Simulation summary

## ScRhAl2 in Cmcm
GGA-PBEsol results
atomic volume: 16.8 A^3/atom

## beryllium arsenide in #122, temperature: 300, bands: hse06, carriers: electrons, doping: 19
r²SCAN's bands fitted to HSE06's (with spin-orbit coupling) results
input bandgap (HSE06+SOC): 1.03 eV

## tricalcium arsenate in #14, (010) surface plane
r²SCAN results
surface formation energy: 0.57 J m⁻²

## Li₂CaSi in #225
HSE results
calculated smallest direct gap: 0.37 eV

## Y₄MnGa₁₂ in #229
r²SCAN, Reuss's bound at 300 K results
r2SCAN Reuss-averaged bulk modulus at 300 K: 74.7 GPa

## TiNbS₄ in #194
r²SCAN+rVV10 results
incompressibility: 47 GPa

## Lu₄B₆O₁₅ in #146
r²SCAN results
theoretical density: 4.78 g cm⁻³
decomposition energy (negative if stable): 133 meV atom⁻¹
atomisation energy per atom: 6.94 eV atom⁻¹

## ScGaO₃ in #185
HSE results
atomic volume: 10.9 A^3/atom

## trirutile V₂WO₆
r²SCAN+U results
remark: without scattering by spins
lattice thermal conductivity along the a axis at 300 K from the Boltzmann transport equation with r2SCAN+U: 11.53 W/m·K
lattice contribution to the thermal conductivity along b at 300 K (Peierls–Boltzmann equation, r2SCAN with a Hubbard U correction): 11.53 W/m·K
κ_ph ∥ c (300 K, BTE, r2SCAN with Hubbard U): 8.16 W/m·K
phonon thermal conductivity κ_ph in the direction where it is highest, from the Boltzmann equation with r2SCAN+U at 300 K: 11.53 W/m·K
average κ_L at 300 K without isotope scattering (r2SCAN+U, phonon BTE): 10.46 W/m·K

## KNbSe₂ in #194, (0001) surface plane
r²SCAN+rVV10 results
remark: may be polar
surface formation energy: 1.12 J m⁻²

## Ba₃ScTe₅ in #193
r²SCAN+rVV10 results
total magnetic moment per atom: 0.00 μB per atom

## AgHg₂AlTe₄ in #121
r²SCAN+rVV10 results
theoretical density: 6.70 g cm⁻³
decomposition energy (negative if stable): 2 meV atom⁻¹
atomisation energy per atom: 2.58 eV atom⁻¹

## Zn₉Ga₄Te₁₁ in #6
r²SCAN results
decomposition energy (negative if stable): 21 meV atom⁻¹

## BeAlB6 in Cmce
r²SCAN results
calculated energy band gap: 0.00 eV

## Ge2SiO6 in P42/mnm
HSE results
calculated smallest direct gap: 4.73 eV
calculated SOC-corrected band gap: 4.73 eV

## NaCa₃Gd₄Ti₃Ta₄NbO₂₈ in #1, (011) surface plane
r²SCAN results
remark: may be polar
surface formation energy: 1.89 J m⁻²

## rhombohedral BTO
GGA-PBEsol results
total magnetic moment per atom: 0.00 μB per atom

## NbV2Si in Ama2
r²SCAN results
formation energy per atom: -0.42 eV atom⁻¹

## HoCo3B2 in P6/mmm
GGA-PBEsol results
remark: 4f moments left out
total magnetic moment per atom: 0.00 μB per atom
expt.: saturation moment per atom = 1.627 μB (magnetization at 4.2 K up to 7 T)

## TmAgGeTe₃ in #156
r²SCAN+rVV10 results
minimum directional electron effective mass: 0.64 m₀
heaviest principal electron mass: 0.68 m₀
splitting between the lowest and next conduction bands at the conduction band minimum: 0.36 eV
smallest vertical gap to the next band up among states near the conduction band edge: 0.33 eV
energy separation between the CBM and the opposite-spin conduction band edge: 0.00 eV
m_h* along the lightest direction: 0.29 m₀

## MgCd₂ZnSb₄ in #7, (001) surface plane
r²SCAN results
surface formation energy: 0.37 J m⁻²

## Cs₃LiF₄ in #167
r²SCAN+rVV10 results
G-modulus: 13 GPa
tensile modulus: 33 GPa

## Ta₂Nb₄InSb in #47
r²SCAN results
theoretical density: 10.86 g cm⁻³
decomposition energy (negative if stable): 59 meV atom⁻¹
atomisation energy per atom: 5.98 eV atom⁻¹
density of states at the Fermi energy: 1.12 per eV per atom

## Zn₂SeS in #115, temperature: 300
Boltzmann equation in PET-MAD, on a structure that the potential relaxed and DFT didn't results
isotropic average of the lattice thermal conductivity κ_l at 300 K from MLP-based BTE calculations: 20.87 W/m·K
phonon thermal conductivity in the direction of highest conductivity at 300 K from Boltzmann transport calculations with an ML potential: 21.10 W/m·K
lattice thermal conductivity along the least conductive direction at 300 K (BTE, machine-learned potential): 20.43 W/m·K
ratio of largest to smallest principal lattice thermal conductivity at 300 K from the phonon Boltzmann equation with a machine-learnt potential: 1.03
directionally averaged lattice thermal conductivity κ_L of the isotopically pure crystal at 300 K from the phonon BTE with an ML potential: 21.92 W/m·K
mean relative phonon linewidth at 300 K (BTE, machine-learning potential): 1.31 %